DFT results

monoclinic Y4Ga3BN8 (space group Pm) was studied in DFT (PBE) (remark: doubtful), where its reciprocal of the direction-averaged inverse hole effective mass equals 1.986 mₑ.
Within revPBE, CaSi2 (space group Fm-3m) is found to have a volume per atom of 24.6 Å^3/atom. Experimentally, CaSi2 (P-3m1) has a volume of 22.25 Å³/atom (diffraction).